First-principles data

orthorhombic TiGeO$_4$ (space group Cmmm) was studied in DFT (r2SCAN), where its a-axis lattice constant equals 6.384 Å, its lattice parameter b equals 6.420 Å and its c equals 2.894 Å.
monoclinic Mg$_8$Rh$_2$Au (space group C2/m) was studied in DFT (PBEsol) (remark: without LO-TO splitting), where its ω$_{max}$(Γ) equals 324 cm-1.
Within DFT (PBEsol), a neutral $\mathrm{V_{Zr}}$ center (site 2 of 3) in monoclinic Ba$_2$Zr$_6$O$_{13}$ (space group C2/m) (42-atom supercell, referenced to the pure elements) is found to have a defect formation enthalpy ΔH$_f$ of 0.74 eV.
Within PBEsol+SOC, Fe substituting for Al in Ca4Al6O13 (space group I-43m) (1 in 12) is found to have a M$_{tot}$ per cell of 4.999 μ_B, a highest spin moment of any atom of 3.885 μ_B and a max. abs. orbital moment on a single atom of 0.014 μ_B.
Within DFT (r2SCAN), a $\mathrm{Ti_{Ge}}$ center in alpha-germanium telluride (on 1 of 16 sublattice sites) is found to have an a-axis lattice constant of 4.186 Å, a c of 10.96 Å, a mean dopant–neighbour distance over the 6 closest atoms of 2.966 Å and a change in cell volume per atom of -1.044 %.
Ge substituting for O (site 7 of 9) in Ba2V3O9 (space group P21) (1 in 18) was studied in optB86b-vdW, where its M$_{tot}$ per cell equals 2 μ_B and its highest spin moment of any atom equals 1.504 μ_B.
orthorhombic La$_2$AlSi(010) surface (space group Pmc2$_1$) (12.1 Å thick) was studied in rev-vdW-DF2 (remark: doubtful: it includes the strain energy of another functional's geometry), where its specific surface energy equals 1.23 J/m^2.
When AgAlSe2 (I-42d) is measured, the band gap is 2.7 eV (powder, diffuse reflectance). Within hybrid DFT (HSE06), orthorhombic silver aluminium selenide (AgAlSe$_2$) (space group Fdd2) is found to have a computed band-gap energy of 2.32 eV.
Within DFT (r2SCAN), tetragonal Ti$_2$CuH$_2$ (space group I4/mmm) is found to have a volume per atom of 10.0 Å³ per atom.
Within SevenNet-l3i5 (machine-learned potential), orthorhombic Mg$_5$Pt$_6$In (space group Immm) is found to have a Voigt–Reuss–Hill shear modulus of 43.10 GPa, an isotropic Young's modulus in the Voigt–Reuss–Hill (VRH) scheme of 117.0 GPa, a Hill-averaged Poisson ratio of 0.357, a longitudinal wave speed c$_L$ in a polycrystal of 4.016 km/s, a transverse wave speed c$_T$ in a polycrystalline solid of 1.895 km/s and a Θ$_D$ (elastic) of 250.8 K.
LuScTa2O8 (space group P2) was studied in MACE-MPA-0+D3(BJ) (machine-learned potential), where its Voigt–Reuss–Hill shear modulus equals 62.32 GPa, its isotropic Young's modulus in the Voigt–Reuss–Hill (VRH) scheme equals 164.7 GPa, its maximum zone-centre phonon frequency ω$_{max}$ of the modelled cell equals 810.0 cm-1, its E$_{mix}$ (ref. ScTaO$_4$ and LuTaO$_4$, both P2/c) equals 5.223 meV per atom, its Hill-averaged Poisson ratio equals 0.322 and its longitudinal wave speed c$_L$ in a polycrystal equals 5.401 km/s.
monoclinic Y$_6$N$_5$F(010) surface (space group C2/m) (15.5 Å thick) was studied in optPBE-vdW, where its electronic DOS in a window of about ±0.2 eV centered on the Fermi energy equals 0.239 states/eV per atom.
Within HISS, monoclinic Pd$_2$Au$_2$Ag$_3$(001) surface (space group C2/m) (12.5 Å thick) is found to have an electronic DOS in a window of about ±0.2 eV centered on the Fermi energy of 0.200 states/eV per atom.
orthorhombic Hf$_3$TiIn(001) surface (space group Cmcm) (6.5 Å thick) was studied in hybrid DFT (HSE06), where its computed band-gap energy equals 0.00 eV.
Experimentally, Cu2ZnI4 (I-42m) has a band gap of 3.1 eV (film, optical absorption). A $\mathrm{Hg_{Zn}}$ center in tetragonal Cu$_2$ZnI$_4$ (space group P$\bar{4}$2m) (on 1 of 4 sublattice sites) was studied in DFT (LDA), where its computed largest gap near E$_F$ equals 0.723 eV and its computed highest occupied to lowest unoccupied eigenvalue gap equals 0.723 eV.
A $\mathrm{P_{Te}}$ center (site 2 of 4) in trigonal WMo$_2$Se$_2$Te$_4$ (space group P3m1) (on 1 of 28 sublattice sites) was studied in r²SCAN+rVV10, where its computed largest gap near E$_F$ equals 0.275 eV and its computed highest occupied to lowest unoccupied eigenvalue gap equals 0.248 eV.
Within hybrid DFT (HSE06), monoclinic Zr$_8$N$_2$O(010) surface (space group C2/m) (3.8 Å thick) is found to have a work function of 3.13 eV.
Within DFT (LDA), monoclinic Au$_3$Ag$_7$(110) surface (space group C2/m) (7.8 Å thick) (remark: doubtful: it includes the strain energy of another functional's geometry) is found to have a specific surface energy of 1.61 J/m^2.
In the lab, undoped Zn2TiO4 (cubic inverse spinel, Fd-3m) shows an optical gap of 3.56 eV (direct Tauc plot, phase assigned within multiphase powder, diffuse reflectance Tauc plot). Within BEEF-vdW, Se substituting for O (next to 1 Ti and 3 Zn) in Zn2TiO4 (space group P4322) (1 in 16) is found to have a computed largest gap near E$_F$ of 1.617 eV and a computed highest occupied to lowest unoccupied eigenvalue gap of 1.617 eV.
monoclinic Pt$_5$Sn (space group C2/m) was studied in DFT (PBEsol), where its volume per atom equals 15.7 Å³ per atom.
Br substituting for O in rutile VO2 (space group P42/mnm) (1 in 16) was studied in DFT (PBEsol), where its substitutional energy equals 3.82 eV.
Within hybrid DFT (HSE06), a neutral $\mathrm{Au_{i}}$ center in tetragonal Zr$_4$Au$_3$In (space group P4/mmm) (32-atom supercell, referenced to the pure elements) (remark: doubtful: it includes the strain energy of another functional's geometry) is found to have a defect formation enthalpy ΔH$_f$ of 1.51 eV.
In experiments on BiTaO4 (P-1), the band gap is 2.77 eV (powder, UV-visible diffuse reflectance). Within RS-DDH+SOC, triclinic bismuth tantalate (BiTaO$_4$) (space group P$\bar{1}$) is found to have a computed largest gap near E$_F$ of 4.117 eV and a computed highest occupied to lowest unoccupied eigenvalue gap of 4.117 eV.
ScInAl2N4 (space group C2/m) was studied in r²SCAN+rVV10, where its volume per atom equals 10.1 Å³ per atom.